Calculated properties

tetragonal Nb<sub>3</sub>Mo<sub>2</sub>Ru (space group P4/mmm, #123), fixed V<sub>3</sub>Mo<sub>2</sub>Ru cell by TPSS → calculated bandgap energy 0.0 eV
tetragonal NbCuRhAl (space group P4mm, #99) by HSE06 → density of states within about 0.2 eV of the Fermi energy 0.487 states/eV per atom, average Fermi velocity 4.658 10⁵ m/s
orthorhombic ordered Ta<sub>2.5</sub>Nb<sub>1.5</sub>Au (space group Amm2, #38) by LDA (remark: doubtful: it includes the strain energy of another functional's geometry) → E<sub>form</sub> 0.0 eV atom⁻¹
orthorhombic Ti<sub>2</sub>ZrMoC<sub>4</sub> (space group Pmmm, #47) by BEEF-vdW → density of states within about 0.2 eV of the Fermi energy 0.397 states/eV per atom
trigonal InGa<sub>5</sub>As<sub>6</sub> (space group P3m1, #156) by PBEsol → K<sub>0</sub> 65 GPa
monoclinic Na<sub>2</sub>TiCrSe<sub>4</sub> (space group P2/m, #10) by optB88-vdW (remark: doubtful) → density of states within about 0.2 eV of the Fermi energy 0.440 states/eV per atom
trigonal TaSi<sub>5</sub>C<sub>6</sub> (space group P3m1, #156) by PET-OMat-S (machine-learned potential) (remark: doubtful: the cell is unstable against strain in DFT) → K<sub>0</sub> 202 GPa
InGa2P2Sb (space group Imm2), -1.5% uniaxial strain along [010] by HSE06 → calculated bandgap energy 0.9 eV
Sr2HfSe4 (space group I4/mmm), on the lattice of Ba2HfSe4 by HSE06 → calculated bandgap energy 1.1 eV
CO2 (space group Pa-3), at 6 GPa by r2SCAN+D3(BJ) → lowest optical phonon frequency at Γ (imaginary shown as negative) 118.5 cm^-1
cubic NiSnGe (space group F-43m, #216) by HISS → calculated bandgap energy 0.0 eV
orthorhombic ordered Cd<sub>0.6</sub>Zn<sub>0.4</sub>Te (space group Imm2, #44) by r2SCAN+D3(BJ)-ATM → electron effective mass 0.10 m₀
tetragonal InAu<sub>5</sub>Al (space group P4/mmm, #123) by PET-OMat-S (machine-learned potential) → G<sub>VRH</sub> 17.31 GPa, E<sub>Hill</sub> 49.24 GPa, C<sub>11</sub> 132.1 GPa, C<sub>12</sub> 82.27 GPa, C<sub>13</sub> 95.49 GPa, C<sub>33</sub> 144.5 GPa
trigonal GaAl<sub>3</sub>N<sub>3</sub>As (space group P3m1, #156) by PET-OMAD-S (machine-learned potential) → E<sub>form</sub> -0.7 eV atom⁻¹
monoclinic KBiO<sub>2</sub> (space group C2/c, #15), biaxially strained by +1% in the (010) plane by LDA (remark: doubtful: it relaxed to a cell whose proportions differ from the given one's by over 8%) → strain energy per atom 1.359 meV atom⁻¹, average of the two in-plane principal stresses (tension taken as positive) 1.259 GPa
tetragonal Mg<sub>3</sub>Sc<sub>4</sub>Al (space group P4/mmm, #123) by PBEsol → density of states within about 0.2 eV of the Fermi energy 0.984 states/eV per atom, G<sub>VRH</sub> 32.58 GPa, E<sub>Hill</sub> 82.16 GPa, C<sub>11</sub> 76.07 GPa, C<sub>12</sub> 46.04 GPa, C<sub>13</sub> 50.82 GPa
cubic Mg<sub>7</sub>In (space group Fm-3m, #225) by PET-MAD-S 1.6 (machine-learned potential) → longitudinal sound velocity v<sub>l</sub> (polycrystalline) 4.976 km/s, v<sub>t</sub> (polycrystal) 2.672 km/s, θ<sub>D</sub> from the mean sound velocity 313.9 K
tetragonal LaCu<sub>5</sub>F<sub>8</sub> (space group I-4m2, #119) by HSE06 (remark: without LO-TO splitting) → ω<sub>max</sub>(Γ) 527 cm^-1
tetragonal MoRu<sub>3</sub>Ge<sub>2</sub> (space group P4/mmm, #123) by PBEsol → lowest optical phonon frequency at Γ (imaginary shown as negative) 101.0 cm^-1
triclinic Ca<sub>4</sub>HfGe<sub>3</sub>O<sub>12</sub> (space group P-1, #2) by GW (G0W0 from HSE06) → calculated bandgap energy 5.9 eV
manganese aluminum boride MAB phase (space group Cmmm, #65), biaxially strained by +1% in the (001) plane by HSEsol (remark: doubtful: the run may have ended in a false, metastable or unconverged electronic or spin state) → density of states within about 0.2 eV of the Fermi energy 0.107 states/eV per atom, spin polarisation near the Fermi level 99.14 %, largest atomic spin magnetic moment 0.618 Bohr magnetons [experimental value: unstrained Mn2AlB2 (Cmmm): ordered moment = 0.71 μB (for Mn, 1.6 K, neutron powder diffraction)]
monoclinic SrPbCdO<sub>2</sub>ICl (space group Cm, #8) by r²SCAN → static k value 15
rhombohedral ordered Zn<sub>0.5</sub>Mg<sub>0.5</sub>Se<sub>0.25</sub>Te<sub>0.75</sub> (space group R3m, #160) by HSE06 (remark: without LO-TO splitting) → ω<sub>max</sub>(Γ) 290 cm^-1
rhombohedral CsK<sub>2</sub>Cu<sub>3</sub>As<sub>2</sub> (space group R-3m, #166), under 8 GPa pressure by B3LYP → cell volume per atom 23 Å^3/atom
orthorhombic TiMo<sub>2</sub>NbC<sub>4</sub> (space group Pmm2, #25) by r2SCAN+SOC → cell volume per atom 10 Å^3/atom
hexagonal NaPt<sub>3</sub>B (space group P6/mmm, #191) by HSE06 → calculated bandgap energy 0.0 eV
Ta9Sn2Pb (space group C2/m) by HSE03+SOC → calculated bandgap energy 0.0 eV
monoclinic HfWS<sub>2</sub>Se<sub>2</sub> (space group C2/m, #12), fixed HfTiS<sub>2</sub>Se<sub>2</sub> cell by HSE06 → calculated bandgap energy 0.0 eV
rhombohedral PtN<sub>2</sub>O<sub>2</sub> (space group R-3m, #166) by LDA (remark: doubtful: it relaxed to a cell whose proportions differ from the given one's by over 8%) → lowest optical phonon frequency at Γ (imaginary shown as negative) 76.72 cm^-1
tetragonal ZrNi<sub>6</sub>Al (space group P4/mmm, #123), under 16 GPa pressure by r²SCAN → relative volume variation -6.785 %
tetragonal ordered Hf<sub>0.5</sub>Zr<sub>0.5</sub>GeO<sub>4</sub> (space group I-4m2, #119), biaxially strained by +1.5% in the (100) plane by HSE06 → calculated bandgap energy 6.1 eV
SrAg2SiS3Se (space group P1) by PBEsol → lowest optical phonon frequency at Γ (imaginary shown as negative) 43.41 cm^-1